Simulation summary

r²SCAN run on CsIrS2 (P-3m1) finished: formation energy per atom = -0.81 eV atom⁻¹
SevenNet-0 (machine-learned potential) run on tetragonal Ba-Sc-Pt-Zn compound BaScPt2Zn (I-4m2) finished: cell volume per atom = 22.7 Å^3/atom
PET-OMAD-S (machine-learned potential) run on LaGa2Ge2 (I4/mmm) finished: formation energy per atom = -0.36 eV atom⁻¹
GGA-PBEsol run on Ba4SeTe3 (Cmmm), +1.6% biaxial strain in the (001) plane, other dimensions held finished: strain-induced change in total energy = 4.876 meV per atom, average of the two in-plane principal stresses (tension taken as positive) = 1.173 GPa
r²SCAN run on TaMo3 (Immm) finished: density of states N(E) averaged over approximately E_F ± 0.4 eV = 0.477 states/eV per atom
GGA-PBEsol run on trigonal Cd3S2Se4Zn3 (P3m1), -0.8% uniaxial deformation along [1-100] finished: strain-induced change in total energy = 0.271 meV per atom, uniaxial stress σ (positive in tension) = -0.449 GPa
GFN1-xTB (tight binding) run on open-framework elemental silicon (Si24), -0.8% uniaxial deformation along [010] finished: cell volume per atom = 23.6 Å^3/atom; vs lab value: unstrained Si (Fd-3m): volume 20.02 Å³/atom (300 K, diffraction)
GW (G0W0 from PBEsol) run on trigonal Bi4GeTe7 (P-3m1), -2.4% [11-20] uniaxial strain, lateral dimensions fixed finished: calculated bandgap energy = 0.72 eV; vs lab value: unstrained Bi4GeTe7 (P-3m1): band gap 0.21 eV (electrical resistivity)
r²SCAN run on GeSn2Se2Te (P3m1) finished: volumetric mass density = 5.842 g/cc, mean distance to the closest neighbouring atom = 2.837 Å, lattice parameter along the a axis = 4.213 Å, c-axis lattice parameter = 11.02 Å, average nearest-neighbor distance at the 6-coordinate Ge site = 2.998 Å
r2SCAN+rVV10 run on trigonal ReS2Se2Ta (P3m1) finished: density of states N(E) averaged over approximately E_F ± 0.2 eV = 0.679 states/eV per atom
LDA run on L12 Co3Ti (Pm-3m) finished: lowest q = 0 optical phonon frequency ν_opt (minus sign if imaginary) = 193.5 cm^-1
HSE run on Ru2GeZn (P4/mmm) finished: cell volume per atom = 13.4 Å^3/atom